Computed values

crystal  space group  system  theory  result  measured
Ca2InPN4  I-4  -  r²SCAN  volume 14 Å³ per atom  -
Mg2Co3Si (magnesium cobalt silicide)  P63/mmc  -  r²SCAN  density 5.31 g/cm³; energy above competing phases -23 meV/atom; cohesive energy 3.91 eV/atom; states at Fermi level 0.62 per eV per atom  -
La-Mg-Cu compound La3MgCu3  Cmcm  -  r²SCAN  shear modulus 15 GPa; Young's modulus 41 GPa  -
thorium germanate (ThGeO4)  I41/a  -  r²SCAN  bulk modulus 189 GPa  bulk modulus = 186 GPa (powder, synchrotron XRD in diamond-anvil cell)
Pb15MgTe16 (lead magnesium telluride)  Im-3m  -  HSEsol  volume 33 Å³ per atom  -
Cu2GeSe2S  Cmc21  -  HSE06+D3  formation energy -0.3 eV per atom  -
orthorhombic lithium indium selenide(010) slab  -  -  r²SCAN  semilocal electron affinity 4.17 eV  -
HfNi6Si4 (hafnium nickel silicide)  R-3m  (11-26) surface, no spin  PBEsol  work function 4.6 eV  -
tantalum hemicarbide (Ta2C)  Pbcn  -  r²SCAN  elongation of the equilibrium shape 1.06; flatness of the equilibrium shape 1.01; share of the equilibrium shape on its main form of face 33 %; mean surface energy of the equilibrium shape 3.17 J/m²; formation energy of a 5 nm particle -0.300 eV per atom; sphericity of the equilibrium shape 0.95  -
Gd3TlO (gadolinium thallium oxide)  Pm-3m  -  r2SCAN+rVV10  magnetic moment 0.0 μB per atom  -
Co10GeB3  Fm-3m  -  r²SCAN  formation energy -0.1 eV per atom  -
NaGeN  P63mc  -  HSE06+D3  computed least direct gap 3.41 eV; computed band gap with spin-orbit coupling 2.75 eV; density 4.53 g/cm³; energy above competing phases 24 meV/atom  -